Formula; Symmetry; System; Theory; Remark; Result; observed
ZnGeN2; No. 156; uniaxial strain ∥ [11-20]: +1.6%; PET-OMAD-S (machine-learned potential); without LO-TO splitting; highest zone-center phonon frequency 755 cm⁻¹; unstrained ZnGeN2 (Pna21): highest zone-centre phonon = 785.9 cm⁻¹ (single crystal, polarized micro-Raman)
GeSi2O6; No. 21; (001)-plane biaxial strain: -2.4%; DFT-PBEsol; -; "lattice constant a 5.020 Å; lattice constant b 8.828 Å; lattice constant c 5.832 Å; density 2.889 g/cm³; mean distance to the nearest neighbour 1.625 Å; shortest distance from Si to its first shell of neighbours 1.608 Å"; -